Calculated properties

FeNbV2O8 [Cm, no. 8] by r2SCAN+U → mass per unit volume 4.28 g/cm^3
LiOsWO6 [P-42_1m, no. 113] by r2SCAN meta-GGA → ΔHf -1.8 eV per atom
LaCo4Zn [P-6m2, no. 187] by r2SCAN meta-GGA → largest site-resolved magnetic moment 1.73 μB, Js 0.71 T, spin polarization ratio at the Fermi energy (absolute value) 59 %, energy change from FM to the most stable non-FM ordering 8 meV per magnetic atom
YGaGe [P3m1, no. 156] by r2SCAN meta-GGA → mass per unit volume 6.09 g/cm^3, energy above the convex hull of competing phases 5 meV atom⁻¹, atomization energy per atom 4.34 eV per atom, DOS at the Fermi level 0.13 per eV per atom
TlCl [Immm, no. 71] by r2SCAN+rVV10 → mass per unit volume 6.98 g/cm^3, atomization energy per atom 3.03 eV per atom [measured: TlCl (Pm-3m): cohesive energy = 2.6 eV per atom; TlCl (cubic, Pm-3m): density = 7.004 g/cm³]
LiVBeH5 [C2/c, no. 15] by r2SCAN meta-GGA → average volume per atom 8 Å3/atom
CsCr2NSe2 [Pmm2] by DFT (PBE) → magnetic moment 0.0 Bohr magnetons per atom
cubic perovskite CsSnCl3 by r2SCAN+rVV10 → magnetic moment 0.0 Bohr magnetons per atom
Co4Be3B [Im-3m, no. 229] by DFT (PBE) → ΔHf -0.3 eV per atom
NaScSe2 [R-3m] by DFT (PBE) → theoretical direct band gap 1.93 eV
Fe2UO6 [P-31m, no. 162] by r2SCAN+U → mass per unit volume 7.12 g/cm^3, energy above the convex hull of competing phases 22 meV atom⁻¹
Fe2VS4 [Cc] by r2SCAN+rVV10 → ΔHf -0.8 eV per atom
LiSrVO4 [P6_3, no. 173] by r2SCAN+rVV10 → average volume per atom 14 Å3/atom
CeY2As3 [P-3m1, no. 164] by r2SCAN meta-GGA → mass per unit volume 5.83 g/cm^3, energy above the convex hull of competing phases 3 meV atom⁻¹, atomization energy per atom 5.26 eV per atom, DOS at the Fermi level 0.46 per eV per atom
CuGaCl4 [P-42c] by r2SCAN meta-GGA → average volume per atom 25 Å3/atom [measured: volume = 24.90 Å³/atom (288 K, diffraction)]
YInSe3 [R3m, no. 160] by r2SCAN+rVV10 → ΔHf -1.4 eV per atom